| compound | symmetry | case | method | remark | result | measured |
|---|---|---|---|---|---|---|
| tetragonal HfNi2Al5 | I4/mmm, no. 139 | (001) biaxial strain, ε = -4.5% | HSE12s | - | electronic density of states near the Fermi level (within about 0.2 eV) 0.198 states/eV per atom | - |
| monoclinic CoPSe | P21/c, no. 14 | (100) biaxial strain, ε = +1.2% | r2SCAN meta-GGA | - | elastic strain energy 4.531 meV/atom; ⟨σ_∥⟩ (tension positive) 4.104 GPa | - |
| triclinic C12H12Cl4CuN2 | P-1, no. 2 | - | r2SCAN+D3(BJ) | - | cell volume per atom 11.2 Å³ per atom | volume 11.58 Å³/atom (273 K, diffraction) |
| rhombohedral Ga3Al5P7As | R3m, no. 160 | (0001) biaxial strain, ε_∥ = +1.5%, ε_⊥ = 0 | HSE06 hybrid DFT | - | mean nearest-neighbour distance 2.384 Å; shortest Ga–neighbor distance in the first coordination shell 2.382 Å; longest Ga bond length in the first coordination shell 2.403 Å | - |
| trigonal ScNb3C2P2 | P3m1, no. 156 | +1% uniaxial deformation along [1-100] | HISS | - | calculated band-gap energy 0.00 eV | - |
| tetragonal TiTaGe | I4/mmm, no. 139 | - | r2SCAN-L | doubtful: it includes the strain energy of another functional's geometry | E_f -0.44 eV/atom | - |
| orthorhombic MgCdHgS3 | C2221, no. 20 | - | PET-OMat-S (machine-learned potential) | - | E_f -0.73 eV/atom | - |
| tetragonal NaClF | I4/mmm, no. 139 | - | SCAN | - | calculated band-gap energy 2.43 eV | - |
| SrMgPd4Sn2 | R-3m | - | r2SCAN meta-GGA | - | electronic density of states near the Fermi level (within about 0.2 eV) 0.425 states/eV per atom | - |
| trigonal HgMgTe2 | P3m1, no. 156 | - | PET-OMat-S (machine-learned potential) | - | elastic modulus C44 10.74 GPa; polycrystalline Poisson's ratio ν (Hill average) 0.334; longitudinal sound speed in the polycrystalline material 3.012 km/s; polycrystalline transverse sound velocity 1.504 km/s; Debye temperature from elastic constants 152.6 K | - |
| tetragonal SO2 | P42/mbc, no. 135 | - | DFT-LDA | - | calculated band-gap energy 4.13 eV | - |
| NbW2AlC2 | P63/mmc | - | SevenNet-l3i5 (machine-learned potential) | - | G_H 75.14 GPa; Young's modulus (Voigt–Reuss–Hill average) 203.8 GPa; elastic modulus C11 321.8 GPa; elastic modulus C12 176.9 GPa; elastic modulus C13 203.3 GPa; elastic modulus C33 318.6 GPa | - |
| rhombohedral Bi2Sb2STe5 | R3m, no. 160 | - | rSCAN | doubtful: it includes the strain energy of another functional's geometry | E_f -0.19 eV/atom | - |
| trigonal TiNb2Si2C5 | P3m1, no. 156 | - | PET-OMat-S (machine-learned potential) | - | compression modulus 181 GPa | - |
| tetragonal Ca3CePd4 | P4/mmm, no. 123 | - | DFT (PBEsol) | - | E_f -0.60 eV/atom | - |
| tetragonal UAsTe | P4/nmm, no. 129 | - | HSE06 hybrid DFT | doubtful: the cells may be in different spin or electronic states, so their differences needn't come from the stated change | cell volume per atom 26.0 Å³ per atom | volume 25.36 Å³/atom (diffraction) |
| tetragonal Ni5GaP | P4/mmm, no. 123 | (100) biaxial strain, ε = +1% | HSE03 | - | calculated band-gap energy 0.00 eV | - |
| C2H3AuClN | P21/m | at 0.5 GPa | r2SCAN+D3(BJ) | - | cell volume per atom 13.2 Å³ per atom | - |
| Ta7Co | Im-3m | - | EAM (force field) | - | G_H 57.96 GPa; Young's modulus (Voigt–Reuss–Hill average) 156.6 GPa; elastic modulus C11 217.1 GPa; elastic modulus C12 153.4 GPa; elastic modulus C44 86.50 GPa; polycrystalline Poisson's ratio ν (Hill average) 0.351 | - |
| trigonal Ac2SeTeBr2 | P-3m1, no. 164 | - | r2SCAN meta-GGA | - | average electron effective mass 0.34 m_0 | - |
| Heusler Co2MnGa | - | - | DFT (PBEsol) | - | cell volume per atom 11.3 Å³ per atom | - |
| triclinic Cu2ZnSiTe4 | P1, no. 1 | - | DFT-LDA | doubtful: it includes the strain energy of another functional's geometry | total-energy difference E − E(ordered I-42m) 4.226 meV/atom | - |
| hexagonal SrLiP | P63/mmc, no. 194 | - | DFT (PBEsol) | - | calculated band-gap energy 1.20 eV | - |
| tetragonal CsNaBr2 | P4/nmm, no. 129 | lattice fixed to that of CsAgBr2 | HSE06 hybrid DFT | doubtful | hole effective mass m_h* harmonically averaged over directions 1.175 m_0 | - |